DFT results

Q: What does DFT (PBE) give for rhombohedral ordered NiGe0.25Si0.75 (#146)?
A: The lattice constant a is 6.439 Å, the lattice constant c is 8.019 Å, the density is 6.775 g/cm³ and the mean distance to the nearest neighbour is 2.388 Å.

Q: What does DFT (PBEsol) give for cubic AuBe (#198)?
A: The lattice constant a is 4.678 Å, the density is 13.36 g/cm³, the mean distance to the nearest neighbour is 2.492 Å and the shortest distance from Au to another atom is 2.492 Å.
Experimentally, it has a = 4.67 Å (β, FeSi type (B20)).

Task: estimate the PBE+U result for cubic barium iron niobate (#225).
Answer: lattice constant a 8.193 Å

Q: What does r2SCAN+rVV10 give for CdSn2ZnO4 (Imm2) (at 3 GPa)?
A: The lattice constant a is 5.384 Å, the lattice constant b is 5.571 Å, the lattice constant c is 8.123 Å, the density is 6.533 g/cm³ and the mean distance to the nearest neighbour is 2.079 Å.

Task: estimate the DFT (PBE) result for monoclinic GeSi2O6 (#5).
Answer: lattice constant a 8.807 Å, lattice constant b 5.005 Å, lattice constant c 5.575 Å, density 3.038 g/cm³, mean distance to the nearest neighbour 1.645 Å and β of the conventional cell 90.69 °

Task: estimate the PBE+U result for tetragonal RbNa2Ni2F7 (#139).
Answer: lattice constant a 4.052 Å and lattice constant c 19.99 Å

Q: What does DFT (PBEsol) give for monoclinic NiAgCu2 (#3) (+3% (001) biaxial strain)?
A: The lattice constant a is 4.586 Å, the lattice constant b is 5.439 Å, the lattice constant c is 4.396 Å, the density is 9.437 g/cm³, the mean distance to the nearest neighbour is 2.575 Å and the shortest distance from Cu to its first shell of neighbours is 2.557 Å.

Q: What does r2SCAN+D3(BJ) give for β-molybdenum ditelluride (+1% uniaxial deformation along [010])?
A: The lattice constant a is 6.317 Å, the lattice constant b is 3.529 Å, the lattice constant c is 13.86 Å, the density is 7.556 g/cm³, the mean distance to the nearest neighbour is 2.735 Å and the shortest distance from Te to its first shell of neighbours is 2.698 Å.
As measured, MoTe2 (1T' monoclinic, P21/m) has a = 6.328, b = 3.477 Å (300 K, monoclinic setting, neutron powder diffraction, on the paper's own axes). As measured, unstrained MoTe2 (β, monoclinic, P21/m) has a density of 7.67 g/cm³.

Q: What does DFT (PBEsol) give for 14H-SiC (P3m1)?
A: The lattice constant a is 3.081 Å, the lattice constant c is 35.26 Å, the density is 3.216 g/cm³, the mean distance to the nearest neighbour is 1.886 Å, the shortest distance from Si to its first shell of neighbours is 1.885 Å and the longest distance from Si to its first shell of neighbours is 1.894 Å.
In experiments on it, a = 3.08, c = 35.277 Å (diffraction). In experiments on SiC (phase not stated), the density is 3.16 g/cm³ (ceramic, 293 K, sintered).

Task: estimate the PBE+U result for orthorhombic RbCdCoF6 (#74).
Answer: lattice constant a 7.575 Å, lattice constant b 7.593 Å and lattice constant c 10.23 Å

Q: What does DFT (PBEsol) give for monoclinic TaNbAs2P2 (#8) (+3% uniaxial deformation along [001])?
A: The lattice constant a is 9.044 Å, the lattice constant b is 3.276 Å, the lattice constant c is 13.79 Å, the density is 7.957 g/cm³, the mean distance to the nearest neighbour is 2.524 Å and the shortest distance from Nb to its first shell of neighbours is 2.592 Å.

Task: estimate the r2SCAN meta-GGA result for orthorhombic Nb3ZrO8 (#65) (+1.2% (010) biaxial strain).
Answer: lattice constant a 7.166 Å, lattice constant b 9.911 Å, lattice constant c 3.583 Å, density 6.499 g/cm³, mean distance to the nearest neighbour 2.165 Å and shortest distance from Zr to its first shell of neighbours 2.196 Å

Q: What does DFT (PBEsol) give for cubic strontium hexaboride (#221)?
A: The lattice constant a is 4.176 Å, the density is 3.478 g/cm³ and the mean distance to the nearest neighbour is 1.891 Å.
In experiments on it, a = 4.198 Å (cubic) and the density is 3.39 g/cm³.

Q: What does PBE+D3(BJ) give for Janus SnSSe (#156) (P = 3 GPa)?
A: The lattice constant a is 3.716 Å, the lattice constant c is 5.595 Å, the density is 5.702 g/cm³, the mean distance to the nearest neighbour is 2.623 Å, the shortest distance from Se to its first shell of neighbours is 2.679 Å and the longest distance from Se to its first shell of neighbours is 2.679 Å.

Q: What does DFT (PBEsol) give for pre-perovskite lead titanate (+1.5% (001) biaxial strain)?
A: The lattice constant a is 12.57 Å, the lattice constant c is 3.749 Å, the density is 6.801 g/cm³, the mean distance to the nearest neighbour is 1.917 Å, the shortest distance from Ti to its first shell of neighbours is 1.776 Å and the longest distance from Ti to its first shell of neighbours is 1.942 Å.
In the lab, unstrained PbTiO3 (macedonite, tetragonal, P4mm) shows a density of 7.82 g/cm³ (natural mineral). In the lab, unstrained PbTiO3 (I4/m) shows a = 12.385, c = 3.82 Å (293 K, diffraction).

Q: What does PBE+D3(BJ) give for WTiMo2Te8 (Pm) (+4.5% biaxial strain in the (010) plane)?
A: The lattice constant a is 6.702 Å, the lattice constant b is 3.356 Å, the lattice constant c is 13.70 Å, the density is 7.806 g/cm³, the mean distance to the nearest neighbour is 2.742 Å and the shortest distance from Ti to its first shell of neighbours is 2.725 Å.

Task: estimate the DFT (PBEsol) result for Ir2GeSi (Pmn21) (-2% uniaxial strain along [100]).
Answer: lattice constant a 3.293 Å, lattice constant b 5.611 Å, lattice constant c 6.332 Å, density 13.77 g/cm³, mean distance to the nearest neighbour 2.451 Å and shortest distance from Ge to its first shell of neighbours 2.475 Å

Q: What does r2SCAN meta-GGA give for trigonal SnSi5C6 (#156)?
A: The lattice constant a is 3.159 Å, the lattice constant c is 15.59 Å, the density is 4.080 g/cm³, the mean distance to the nearest neighbour is 1.897 Å, the shortest distance from Si to its first shell of neighbours is 1.839 Å and the longest distance from Si to its first shell of neighbours is 1.928 Å.

Q: What does DFT (PBE) give for tetragonal SrPbSn2O6 (#121) (+1% uniaxial deformation along [001])?
A: The lattice constant a is 5.738 Å, the lattice constant c is 8.463 Å, the density is 7.489 g/cm³, the mean distance to the nearest neighbour is 2.198 Å, the shortest distance from O to its first shell of neighbours is 2.080 Å and the longest distance from O to its first shell of neighbours is 2.116 Å.

Q: What does r2SCAN+D3(BJ) give for triclinic TaNbW2S8 (#1)?
A: The lattice constant a is 3.252 Å, the lattice constant b is 5.646 Å, the lattice constant c is 12.64 Å, the density is 6.646 g/cm³, the mean distance to the nearest neighbour is 2.418 Å and the shortest distance from Ta to its first shell of neighbours is 2.440 Å.

Task: estimate the DFT (PBEsol) result for In3Ag5S4 (Cm).
Answer: lattice constant a 8.480 Å, lattice constant b 7.166 Å, lattice constant c 10.11 Å, density 5.608 g/cm³, mean distance to the nearest neighbour 2.443 Å and β of the conventional cell 102.7 °

Q: What does rev-vdW-DF2 give for trigonal Sc2Ge2Te5 (#164) (-0.5% uniaxial deformation along [1-100])?
A: The lattice constant a is 4.155 Å, the lattice constant c is 17.08 Å, the density is 5.661 g/cm³, the mean distance to the nearest neighbour is 2.913 Å, the shortest distance from Te to its first shell of neighbours is 2.840 Å and the longest distance from Te to its first shell of neighbours is 3.065 Å.

Q: What does rev-vdW-DF2 give for CdCl2-type nickel chloride (#166)?
A: The lattice constant a is 3.449 Å, the lattice constant c is 16.96 Å, the density is 3.694 g/cm³ and the mean distance to the nearest neighbour is 2.384 Å.
In the lab, it shows a = 3.47 Å and a density of 3.544 g/cm³.

Task: estimate the DFT (PBE) result for rhombohedral PdNi (#166) (+1.5% (0001) biaxial strain).
Answer: lattice constant a 2.739 Å, lattice constant c 12.57 Å, density 10.07 g/cm³, mean distance to the nearest neighbour 2.625 Å, shortest distance from Pd to its first shell of neighbours 2.625 Å and longest distance from Pd to its first shell of neighbours 2.739 Å

Q: What does r2SCAN meta-GGA give for calcite-type iron carbonate (+1.5% uniaxial deformation along [1-100])?
A: The lattice constant a is 4.751 Å, the lattice constant c is 14.92 Å, the density is 3.999 g/cm³, the mean distance to the nearest neighbour is 1.458 Å, the shortest distance from O to its first shell of neighbours is 1.291 Å and the longest distance from O to its first shell of neighbours is 1.292 Å.
In experiments on unstrained FeCO3 (siderite, R-3c), a = 4.68, c = 15.26 Å and the density is 3.9436 g/cm³ (X-ray).

Task: estimate the DFT (PBE) result for a 2D form of TiSnS4.
Answer: lattice constant a 3.549 Å, lattice constant b 6.300 Å, mean distance to the nearest neighbour 2.485 Å, height between the outermost atoms 2.905 Å, shortest distance from Ti to its first shell of neighbours 2.454 Å and longest distance from Ti to its first shell of neighbours 2.498 Å

Q: What does r2SCAN meta-GGA give for orthorhombic Ti3Nb2C2N3 (#44) (-0.75% (001) biaxial strain)?
A: The lattice constant a is 3.048 Å, the lattice constant b is 4.308 Å, the lattice constant c is 15.51 Å, the density is 6.451 g/cm³, the mean distance to the nearest neighbour is 2.145 Å and the shortest distance from C to its first shell of neighbours is 2.118 Å.

Task: estimate the r2SCAN meta-GGA result for Zn2GaIn3O8 (R-3m).
Answer: lattice constant a 6.251 Å, lattice constant c 15.12 Å, density 6.552 g/cm³ and mean distance to the nearest neighbour 2.043 Å

Task: estimate the DFT (PBE) result for trigonal CdZn5S5Se (#156) (-2% (11-20) biaxial strain).
Answer: lattice constant a 3.889 Å, lattice constant c 19.00 Å, density 4.443 g/cm³, mean distance to the nearest neighbour 2.356 Å, shortest distance from Se to its first shell of neighbours 2.421 Å and longest distance from Se to its first shell of neighbours 2.447 Å

Q: What does PBE+D3(BJ) give for WMo2S6 (P3m1) (+1% uniaxial strain along [11-20])?
A: The lattice constant a is 3.156 Å, the lattice constant c is 17.97 Å, the density is 6.047 g/cm³, the mean distance to the nearest neighbour is 2.399 Å, the shortest distance from W to its first shell of neighbours is 2.404 Å and the longest distance from W to its first shell of neighbours is 2.412 Å.

Q: What does r2SCAN meta-GGA give for monoclinic InGaAl2Se6 (#8)?
A: The lattice constant a is 16.82 Å, the lattice constant b is 3.804 Å, the lattice constant c is 10.76 Å, the density is 4.174 g/cm³, the mean distance to the nearest neighbour is 2.426 Å and the β of the conventional cell is 124.6 °.

Task: estimate the rev-vdW-DF2 result for trigonal W2Mo2SeTe7 (#156).
Answer: lattice constant a 3.504 Å, lattice constant c 27.93 Å, density 8.564 g/cm³, mean distance to the nearest neighbour 2.704 Å, shortest distance from Mo to its first shell of neighbours 2.725 Å and longest distance from Mo to its first shell of neighbours 2.727 Å